DFT results

Crystal	Space group	System	Theory	Remark	Result	experimental value
Ba2Ga6SiGe	Amm2	1 + 1 superlattice	r²SCAN+D3(BJ)	doubtful	density of states within about 0.4 eV of the Fermi energy 0.220 states/eV per atom	-
1T-VSeS	-	(1+1) SL	MS1	-	density of states within about 0.4 eV of the Fermi energy 0.624 states/eV per atom	-
full-Heusler AlFeCo₂	-	-	hybrid DFT (HSE06)	-	density of states within about 0.4 eV of the Fermi energy 0.330 states/eV per atom; DOS spin polarization near E_F -16.38 %; largest atomic spin magnetic moment 3.153 Bohr magnetons	CoFe0.5Al0.5 (Pm-3m): ordered moment 2.68 μB (film, 10 nm, for Fe, 300 K, XMCD sum rules)
ZrTiTaVN2	Pmm2	1 + 1 superlattice	HLE17	-	density of states within about 0.4 eV of the Fermi energy 0.582 states/eV per atom	-
NdCd	Pm-3m	-	DFT (r2SCAN)	doubtful: the cells may be in different spin or electronic states, so their differences needn't come from the stated change	density of states within about 0.4 eV of the Fermi energy 2.761 states/eV per atom; DOS spin polarization near E_F 76.33 %; largest atomic spin magnetic moment 3.616 Bohr magnetons	-
TaMnFe	Imma	-	DFT (PBEsol)	-	density of states within about 0.4 eV of the Fermi energy 1.407 states/eV per atom	-
PbZr₃	P6₃/mmc, No. 194	-	optB88-vdW	-	density of states within about 0.4 eV of the Fermi energy 1.042 states/eV per atom	-
SnAlTa₃Zr	Amm2, No. 38	(2+2) SL	DFT (PBEsol)	-	density of states within about 0.4 eV of the Fermi energy 0.652 states/eV per atom	-
AgYMgLi	I-4m2, No. 119	(3+3) SL	r²SCAN-L	-	density of states within about 0.4 eV of the Fermi energy 0.785 states/eV per atom	-
AuTa₃	P4/mmm, No. 123	-	rSCAN	-	density of states within about 0.4 eV of the Fermi energy 0.852 states/eV per atom	-
Sc₂NAs	R-3m, No. 166	-	OFR2	-	density of states within about 0.4 eV of the Fermi energy 0.256 states/eV per atom	-
RhPtCa₂Si₂	P-4m2, No. 115	(1+1) SL	hybrid DFT (HSE06)	-	density of states within about 0.4 eV of the Fermi energy 0.347 states/eV per atom	-
Ni₄PdCoFe₂	P4/mmm, No. 123	(1+1) SL	DFT (PBEsol)	-	density of states within about 0.4 eV of the Fermi energy 0.854 states/eV per atom; DOS spin polarization near E_F -57.29 %; largest atomic spin magnetic moment 2.845 Bohr magnetons; spin-orbit-induced magnetic anisotropy energy (positive for an easy axis) 0.025 meV per atom; MAE density (easy axis if positive) 0.357 MJ/m³; orbital moment of the most magnetic element 0.057 Bohr magnetons	-
AlZn₂La₂Ca₂	R-3m, No. 166	(2+2) SL	TM	-	density of states within about 0.4 eV of the Fermi energy 1.050 states/eV per atom	-
Ti3Pb	Pm-3n	-	hybrid DFT (HSE06)	doubtful: the cells may be in different spin or electronic states, so their differences needn't come from the stated change	density of states within about 0.4 eV of the Fermi energy 0.404 states/eV per atom	-
Pt₂TaMg	P4/mmm, No. 123	-	DFT (r2SCAN)	-	density of states within about 0.4 eV of the Fermi energy 0.400 states/eV per atom; G_H 94.42 GPa; polycrystalline Young's modulus (Hill) 241.0 GPa; c11 340.1 GPa; c12 87.01 GPa; c13 130.2 GPa	-
WC-type molybdenum phosphide	-	-	DFT (r2SCAN)	-	density of states within about 0.4 eV of the Fermi energy 0.385 states/eV per atom	-
ordered Mo₀.₅W₀.₅Ge₂	Cmmm, No. 65	(1+1) SL	DFT (PBEsol)	-	density of states within about 0.4 eV of the Fermi energy 0.271 states/eV per atom	-
RuFeTa₆	C2/m, No. 12	(2+2) SL	hybrid DFT (HSE06)	-	density of states within about 0.4 eV of the Fermi energy 0.499 states/eV per atom	-
IrSrO₃	Cmcm, No. 63	-	OFR2	-	density of states within about 0.4 eV of the Fermi energy 0.470 states/eV per atom; DOS spin polarization near E_F -7.51 %; largest atomic spin magnetic moment 0.322 Bohr magnetons	-
ZnMgSrBaN	Pmm2, No. 25	(2+2) SL	hybrid DFT (HSE06)	-	density of states within about 0.4 eV of the Fermi energy 0.551 states/eV per atom	-
Lu₂La₂Si₂O	I4/mmm, No. 139	-	optPBE-vdW	-	density of states within about 0.4 eV of the Fermi energy 0.748 states/eV per atom	-
ordered ScAs₀.₅Sb₀.₅	R-3m, No. 166	-	hybrid DFT (HSE06)	-	density of states within about 0.4 eV of the Fermi energy 0.126 states/eV per atom	-
Mg4RhNiAuAg	P3m1	3 + 3 superlattice	DFT (r2SCAN)	-	density of states within about 0.4 eV of the Fermi energy 0.388 states/eV per atom	-